Simulation summary

Lu1 Na1 S2 (space group R-3m) | DFT-PBE | cell volume per atom 22.0 Å³ per atom [measured: volume = 21.69 Å³/atom (300 K, diffraction)]
Ca3 Cr1 O6 Ru1 (space group C2/c) | DFT-r2SCAN | total magnetic moment per atom 0.18 Bohr magnetons per atom
As1 Mo1 P1 (space group Cmc2_1), +2.4% uniaxial strain parallel to [100] | DFT-r2SCAN | a 3.280 Å | b lattice parameter 11.47 Å | cell length c 5.118 Å | density ρ 6.965 g/cm3 | avg. NN distance rNN 2.357 Å | minimum first-shell coordination distance d_min of P 2.288 Å
ZrTiO4 (space group Pnc2) | DFT-PBEsol | effective mass of electrons 2.59 m0